* BaRhPb3 [I4mm]: PBEsol (remark: without LO-TO splitting) highest optical phonon frequency at Γ 177 1/cm
* monoclinic VTe2, (010) plane strained biaxially by -1%: rev-vdW-DF2 average DOS within approximately ±0.2 eV of the Fermi level 0.555 states/eV per atom, energy relative to the unstrained structure 1.353 meV atom⁻¹, average of the two in-plane principal stresses (tension taken as positive) -0.936 GPa
* Zn3Se2Te [P3m1]: SevenNet-0 (machine-learned potential) Hill-averaged shear modulus G_H 16.94 GPa, E_VRH 45.73 GPa, elastic stiffness c11 77.68 GPa, elastic stiffness c12 39.41 GPa, elastic stiffness c13 33.75 GPa, elastic stiffness c33 88.42 GPa
* TaTiCo2 [Pmmm], P4/mmm-type ordering: PBEsol optical reflectance for 589 nm light 52.25 %, refractive index at a wavelength of 589 nm 4.193, k at 589 nm 2.856, refractive index at a wavelength of 193 nm 0.839, k at 193 nm 2.599
* Ba4AsTe2I [I4/mmm], at the lattice parameters of Ba4SbTe2I: GW (G₀W₀@r²SCAN) calculated band-gap energy 1.77 eV
* MnIrCoGe [F-43m]: HSE12s calculated band-gap energy 0.00 eV
* tetragonal W5Si3, (110) plane strained biaxially by +1.6%: HSE06 calculated band-gap energy 0.00 eV [experiment: unstrained W5Si3 (I4/mcm): band gap = 0 eV (a metal, no gap)]
* PbHgTe2 [Amm2], pressurized to 4 GPa: LDA calculated band-gap energy 0.00 eV